| Compound | Space group | measured | Functional | Volume [Å³/atom] |
|---|---|---|---|---|
| Sc2Sn3N4 | P-3m1 | - | GGA-PBEsol | 14.2 |
| L10 PtV | - | volume 14.08 Å³/atom (diffraction) | AM05 | 13.7 |